Crystal  Symmetry  Functional  Result  measured
cubic Cs₂AgRhCl₆  Fm3̄m, cubic  HSE06 hybrid DFT  calculated least direct gap 2.28 eV  -
K2PbO3  Cmc21  HSE06 hybrid DFT  calculated least direct gap 2.75 eV; calculated band gap with spin-orbit coupling 2.74 eV  -
orthorhombic Ta₂O₃Cl₄  Pnma, orthorhombic  HSE06 hybrid DFT  calculated least direct gap 4.15 eV  -
orthorhombic copper antimony disulfide  Pnma, orthorhombic  HSE06+D3  calculated least direct gap 1.88 eV; calculated band gap with spin-orbit coupling 1.69 eV; density 5.26 g/cm³; energy above competing phases -39 meV/atom  smallest direct gap = 1.45 eV (powder, diffuse reflectance), band gap = 1.5 eV (approximate), density = 4.98 g/cm³ (orthorhombic)
KCaCeSbO6  R3  HSE06 hybrid DFT  calculated least direct gap 4.08 eV  -
H5As3O10  P-1  HSE06+D3  calculated least direct gap 5.69 eV; density 3.56 g/cm³; energy above competing phases -11 meV/atom  -
cubic LiNbRhAl  F4̄3m, cubic  HSE06 hybrid DFT  calculated least direct gap 1.33 eV  -
monoclinic Cs₂Si₂Se₅  C2/c, monoclinic  HSE06 hybrid DFT  calculated least direct gap 3.54 eV  -
orthorhombic FLiBe  Pnma, orthorhombic  HSE06 hybrid DFT  calculated least direct gap 11.05 eV  -
orthorhombic La₂NI₂Br  Ibam, orthorhombic  r2SCAN meta-GGA  calculated least direct gap 3.16 eV  -
tetragonal RbYSe₄  P4/nbm, tetragonal  HSE06 hybrid DFT  calculated least direct gap 2.10 eV  -
Ba2BiTaO6  R-3  HSE06 hybrid DFT  calculated least direct gap 3.61 eV  Ba2BiTaO6 (R-3): band gap = 3.2 eV (film, 40 nm, optical absorption)